DFT results

Task: estimate the HSE03 result for B2Te5 (space group I4/m).
Answer: theoretical E_g^dir 1.271 eV

Q: What does DFT-PBE give for fcc Co (remark: doubtful)?
A: The single-crystal elastic constant C44 is 209.8 GPa.
As measured, Co (Fm-3m) has a C44 of 92 GPa (298 K).

Q: What does PBE+D3(BJ) give for Bi2Sb2Se3Te3 (space group #8)?
A: The unit cell dimension a is 14.96 angstrom, the b is 4.130 angstrom, the cell parameter along the c axis is 9.641 angstrom, the ρ_calc is 7.153 g cm⁻³, the mean NN distance is 2.804 angstrom and the lattice parameter β (conventional cell) is 93.34 deg.

Q: What does PET-MAD-S 1.6 (machine-learned potential) give for Au5Cu3Sn8 (space group #10) (uniaxially strained by +2% along [001])?
A: The volume is 21.5 Å³ per atom.

Task: estimate the DFT-r2SCAN result for cubic Rb3Bi (space group Fm-3m) (-0.8% uniaxial strain along [110]).
Answer: strain energy per atom 0.138 meV atom⁻¹ and uniaxial tensile stress (negative in compression) -0.112 GPa

Q: What does CHGNet 0.3.0 (machine-learned potential) give for AlB2-type HfB2?
A: The lowest zone-center optical phonon frequency (negative if imaginary) is 231.7 cm^-1.

Task: estimate the DFT-PBEsol result for Co2NCl (space group #115).
Answer: unit cell dimension a 2.945 angstrom, cell parameter along the c axis 5.613 angstrom, ρ_calc 5.707 g cm⁻³ and mean NN distance 1.917 angstrom

Q: What does DFT-PBE give for AuCuSnBi (space group P2/m) (-0.8% uniaxial strain along [010]) (remark: doubtful)?
A: The uniaxial tensile stress (negative in compression) is -0.345 GPa.

Q: What does DFT (LDA) give for Cd3Y2In3 (space group #187) (using the Mg3Y2In3 cell parameters)?
A: The D(E) averaged from about 0.2 eV below to about 0.2 eV above E_F is 0.570 states/eV per atom.

Q: What does MEAM (force field) give for TiV (space group #221)?
A: The bulk modulus B_0 is 138 GPa.

Q: What does DFT (LDA) give for ZnCdGaAl3O8 (space group #160) (+1.5% (0001) biaxial strain)?
A: The hole effective mass (harmonic mean over directions) is 1.801 m₀.

Task: estimate the PW91 result for TaGa (space group #123).
Answer: heat of formation -0.09 eV atom⁻¹

Task: estimate the DFT-PBE result for SrSc2NbO6 (space group #155) (at a pressure of 4.5 GPa).
Answer: theoretical bandgap 0.00 eV

Q: What does PBE+D3 give for Cs4SnPI3 (space group #187) (uniaxially strained by +1.5% along [0001])?
A: The volume is 59.5 Å³ per atom.

Task: estimate the PBE+D3(BJ) result for ordered Hf0.5Zr0.5S2 (space group #12) (+1% (100) biaxial strain).
Answer: volume 22.0 Å³ per atom

Q: What does DFT-r2SCAN give for CoPt2NiSi4 (space group #6) (+1.5% (001) biaxial strain)?
A: The volume is 13.5 Å³ per atom.